Calculated properties

vdW-DF-cx gives ZrMo2SnSe8 (space group P2/m) (at 4 GPa) a DOS near EF (about ±0.4 eV) of 0.440 states/eV per atom. MS-B86bl gives tetragonal Pd2B (space group I4/mcm, No. 140) (at the lattice parameters of Co2B) a DOS near EF (about ±0.4 eV) of 0.306 states/eV per atom. TM gives HfZrTi2Nb4Ge4 (space group Amm2) (at 16 GPa) a DOS near EF (about ±0.4 eV) of 0.497 states/eV per atom. PBEsol gives monoclinic IrAg2BaF8 (space group P2/m, No. 10) ((100) biaxial strain, ε∥ = +4.5%, ε⊥ = 0) a DOS near EF (about ±0.4 eV) of 0.425 states/eV per atom, a spin polarization around the Fermi energy of -55.50 %, a maximum local spin moment of 0.461 Bohr magnetons, an energy relative to the unstrained structure of 19.75 meV/atom and an average in-plane stress (tensile positive) of 4.145 GPa. LDA gives rhombohedral Ga13P2 (space group R-3m, No. 166) a DOS near EF (about ±0.4 eV) of 0.398 states/eV per atom. SG4 predicts that Ca8Mg5Zn (space group Cmmm) (at 1 GPa) has a DOS near EF (about ±0.4 eV) of 0.801 states/eV per atom. HSE06 gives monoclinic CeAs5 (space group P21/m, No. 11) a DOS near EF (about ±0.4 eV) of 0.154 states/eV per atom, a spin polarization around the Fermi energy of 6.24 % and a maximum local spin moment of 0.975 Bohr magnetons. WC gives tetragonal AlCuIrZr (space group P42/mmc, No. 131) a DOS near EF (about ±0.4 eV) of 0.472 states/eV per atom. TM gives tetragonal AlW2Nb (space group P4/mmm, No. 123) (ordered, space group P4/mmm, 33% unlike pairs) a DOS near EF (about ±0.4 eV) of 0.702 states/eV per atom. HISS predicts that tetragonal Bi3Ba6N2 (space group I4/mmm, No. 139) (ε_[110] = -1%, uniaxial) (remark: doubtful: it relaxed to a cell whose proportions differ from the given one's by over 8%) has a DOS near EF (about ±0.4 eV) of 0.522 states/eV per atom, an energy relative to the unstrained structure of 0.620 meV/atom and a uniaxial tensile stress (negative in compression) of -0.451 GPa. rev-vdW-DF2 predicts that trigonal MoNbSe4 (space group P-3m1, No. 164) (ε_[11-20] = -3%, uniaxial) has a DOS near EF (about ±0.4 eV) of 0.427 states/eV per atom, an energy relative to the unstrained structure of 9.337 meV/atom and a uniaxial tensile stress (negative in compression) of -4.653 GPa. TASK gives Ba2YAuO6 (space group P4/mmm) (P4/mmm order with 33% unlike pairs) a DOS near EF (about ±0.4 eV) of 0.718 states/eV per atom. SCAN+rVV10 gives MgScCuZn (space group P42/mmc) a DOS near EF (about ±0.4 eV) of 0.620 states/eV per atom. r2SCAN-L predicts that tetragonal RuGe2 (space group I4/mcm, No. 140) has a DOS near EF (about ±0.4 eV) of 0.535 states/eV per atom. PBEsol gives orthorhombic Cr2OTeBr2 (space group Pmmn, No. 59) (at 1 gigapascals) a DOS near EF (about ±0.4 eV) of 0.531 states/eV per atom, a spin polarization around the Fermi energy of 86.09 % and a maximum local spin moment of 3.795 Bohr magnetons. r2SCAN gives tetragonal MnCo (space group P4/mmm, No. 123) (remark: doubtful: the cell isn't fully relaxed) a DOS near EF (about ±0.4 eV) of 1.054 states/eV per atom, a spin polarization around the Fermi energy of -66.15 % and a maximum local spin moment of 3.726 Bohr magnetons. Experiment gives LiFeO2 (tetragonal, I41/amd) an ordered moment of 4.5 μB (for Fe, 77 K). LDA predicts that LiFeO2 (space group I41/amd) (spins 90° spiral) has a DOS near EF (about ±0.4 eV) of 0.740 states/eV per atom and a maximum local spin moment of 2.328 Bohr magnetons. HSE06 predicts that monoclinic AuHgNi10 (space group C2/m, No. 12) (remark: doubtful: the cells may be in different spin or electronic states, so their differences needn't come from the stated change) has a DOS near EF (about ±0.4 eV) of 0.306 states/eV per atom, a spin polarization around the Fermi energy of -26.32 % and a maximum local spin moment of 1.051 Bohr magnetons. r2SCAN gives trigonal Co4NbTa (space group P-3m1, No. 164) (ordered, space group P-3m1, 62% unlike pairs) a DOS near EF (about ±0.4 eV) of 1.200 states/eV per atom, a spin polarization around the Fermi energy of -16.17 %, a maximum local spin moment of 1.753 Bohr magnetons and a total-energy difference E − E(ordered P63mc) of 0.382 meV/atom. HSE06 gives orthorhombic PdIrHf2Si2 (space group Pmn21, No. 31) a DOS near EF (about ±0.4 eV) of 0.380 states/eV per atom. r2SCAN predicts that monoclinic GaIn5As2Sb4 (space group Pm, No. 6) (ε_[010] = +1%, uniaxial) has a DOS near EF (about ±0.4 eV) of 0.460 states/eV per atom, an energy relative to the unstrained structure of 0.475 meV/atom and a uniaxial tensile stress (negative in compression) of 0.535 GPa. HSE06 gives orthorhombic CoMnV6 (space group Cmmm, No. 65) (+1.5% (010) biaxial strain) a DOS near EF (about ±0.4 eV) of 0.664 states/eV per atom, an energy relative to the unstrained structure of 8.181 meV/atom and an average in-plane stress (tensile positive) of 6.966 GPa. r2SCAN gives Zr4Ir7Ge6 (space group Im-3m) a DOS near EF (about ±0.4 eV) of 0.279 states/eV per atom. HSE06 gives Ti5Co2 (space group C2/c) (at 5 GPa) (remark: doubtful: the cell's symmetry or starting geometry may have kept it from a lower structure) a DOS near EF (about ±0.4 eV) of 0.465 states/eV per atom. HSE06 gives AlB2-type MnB2 (space group P6/mmm) (+1.12% shear strain between [1-100] and [0001]) a DOS near EF (about ±0.4 eV) of 0.070 states/eV per atom. LDA predicts that rhombohedral Sn7Ge2Si5 (space group R3m, No. 160) has a DOS near EF (about ±0.4 eV) of 0.098 states/eV per atom. WC gives tetragonal Pt3MnLa2As4 (space group P-4m2, No. 115) (ferromagnetic configuration) a DOS near EF (about ±0.4 eV) of 0.463 states/eV per atom, a spin polarization around the Fermi energy of -27.40 % and a maximum local spin moment of 3.696 Bohr magnetons. PBEsol gives Ag2Te2O7 (space group Imma) (+1.5% biaxial strain in the (001) plane) (remark: doubtful: the average over energy may be far from the value at the Fermi level itself, and can even change the other way) a DOS near EF (about ±0.4 eV) of 0.326 states/eV per atom. LDA predicts that Co3Si (space group Pm-3m) (spins alternating (111) planes) has a DOS near EF (about ±0.4 eV) of 1.553 states/eV per atom and a maximum local spin moment of 0.000 Bohr magnetons. When MnBa2TeO6 (Fm-3m) is measured, the ordered moment is 4.34 μB (for Mn, 2.1 K, neutron powder diffraction). HSE06 predicts that tetragonal MnBa2TeO6 (space group P4/mmm, No. 123) (ordered, space group P4/mmm, 33% unlike pairs) has a DOS near EF (about ±0.4 eV) of 0.086 states/eV per atom, a spin polarization around the Fermi energy of 34.71 % and a maximum local spin moment of 3.808 Bohr magnetons. r2SCAN+rVV10 predicts that hexagonal Co6TiGe6 (space group P6/mmm, No. 191) has a DOS near EF (about ±0.4 eV) of 0.631 states/eV per atom. LDA gives cubic Al3Au8Mg4Si (space group Pm-3m, No. 221) a DOS near EF (about ±0.4 eV) of 0.304 states/eV per atom.